Calculated properties

We ran MACE-MPA-0 (machine-learned potential) on Na2PtH4 (I4/mmm, tetragonal) and found that its volume is 13 Å³ per atom. As measured, it has a volume of 13.49 Å³/atom (diffraction).
When TaWN2 (P3m1, trigonal) ((0001) in-plane biaxial strain of +0.8%) is calculated with PBEsol, the volume is 12 Å³ per atom.
We ran PBE on MnHfO3 (R3c, rhombohedral) (remark: not the ground state) and found that its volume is 12 Å³ per atom.
When W3MoSi8 (C2/m, monoclinic) (under uniaxial strain of +1.5% in the [010] direction) is calculated with MACE-MPA-0 (machine-learned potential), the volume is 14 Å³ per atom.